DFT (PBEsol) run on HfZrO4 (space group P21/c), (001) surface, 10.7 Å film finished: E_vac − E_CBM = 2.98 eV
PET-MAD-S 1.6 (machine-learned potential) run on ReO₃ (space group #182), niobium on the rhenium site (Nb_Re), +1.5% biaxial strain in the (0001) plane, 1/6 doping finished: energy of substitution = -3.44 eV
DFT (PBEsol) run on diamond cubic Si finished: atomic volume = 20.1 Å3/atom; vs observed: volume = 20.02 Å³/atom (diffraction)
DFT-LDA run on w-AlN, (101̄0) surface plane, d_slab = 8.1 Å (remark: doubtful: it includes the strain energy of another functional's geometry) finished: surface formation energy = 2.39 J m⁻²